DFT results

Compound	Space group	System	experimental value	Method	Volume per atom [Å^3/atom]
ordered FeSn$_{0.5}$Ge$_{0.5}$	Immm, #71	-	-	GGA-PBEsol	13.2
Pb$_{4}$HgSe$_{3}$Te$_{2}$	R3m, #160	-	-	GGA-PBEsol	29.0
MgCuP	P6$_{3}$mc, #186	-	-	DFT-LDA	14.2
Si$_{3}$Sb$_{4}$	P6$_{3}$/m, #176	-	-	r²SCAN	32.4
Sn5GeSi4C2	Cm	+2% biaxial strain in the (001) plane	-	GGA-PBEsol	22.2
MgScAu2	Fm-3m	-	-	r²SCAN	18.4
Li2ZnGeSe4	I-42m	-	Li2ZnGeSe4 (Pc): volume = 23.15 Å³/atom (296 K, diffraction)	rev-vdW-DF2	23.4
Ba2CuAgC	P4/mmm	-	-	MACE-MPA-0 (machine-learned potential)	27.0
Sn$_{3}$S$_{2}$Se$_{4}$	P$\bar{3}$m1, #164	-	-	DFT-LDA	23.8
Ta$_{2}$WSiC$_{4}$	P3m1, #156	biaxial ε$_{∥}$ = +0.8%, (0001) plane	-	r2SCAN+SOC	12.9
HfNiBi	F$\bar{4}$3m, #216	biaxial ε$_{∥}$ = -3%, (110) plane	-	GGA-PBEsol	19.1
Mg$_{3}$GeN$_{3}$	R$\bar{3}$, #148	-	-	r²SCAN	13.3
Al2InB2As5	Cm	-	-	PET-MAD-S 1.6 (machine-learned potential)	19.8
InSc$_{3}$O$_{6}$	R$\bar{3}$, #148	-	-	r²SCAN	12.7
BaPd	P63/mmc	-	-	r²SCAN	31.1
TiLi2	P6/mmm	-	-	MACE-MPA-0 (machine-learned potential)	17.2
CaMgScWO$_{6}$	Cm, #8	-	-	r2SCAN+D3(BJ)-ATM	11.5
NiRhAl$_{2}$	P4/mmm, #123	-	-	BEEF-vdW	13.1
CsPbI$_{3}$	R$\bar{3}$c, #167	-	CsPbI3 (Pnma): volume = 47.46 Å³/atom (295 K, diffraction)	PBEsol+D3(BJ)	44.6
V$_{2}$Co$_{3}$Ni	Cmmm, #65	-	-	HSE	10.8
K$_{5}$H$_{4}$F	C2/m, #12	-	-	GGA-PBEsol	21.1
KScTe2	R-3m	-	-	HSE	32.5
BaPt2Al2	I4/mmm	-	-	HSE12	21.8
C11b Cr2Al	I4/mmm	+0.8% biaxial strain in the (110) plane	-	HISS	12.2
ordered Ge$_{0.4}$Sn$_{0.6}$	R3m, #160	biaxial ε$_{∥}$ = +3%, (0001) plane	-	r²SCAN	31.6
ordered Ga$_{0.2}$Al$_{0.8}$P	I$\bar{4}$m2, #119	-	-	PET-OMAD-S+D3(BJ) (machine-learned potential)	19.9
HfTi2VN4	P3m1	-	-	r²SCAN	9.8
ordered TiPtGe$_{0.5}$Si$_{0.5}$	P$\bar{4}$m2, #115	-	-	GGA-PBEsol	16.9
Ba2CoIr3Cu2	Pm	-	-	r²SCAN	22.4
WZn$_{2}$Ag	P4/mmm, #123	-	-	HSE	15.3
potassium sodium rhodium fluoride K2NaRhF6	Fm-3m, #225	-	volume = 14.62 Å³/atom (diffraction)	r2SCAN+rVV10	14.1
CaRuN	P4$_{2}$/mmc, #131	-	-	SCAN+rVV10	15.7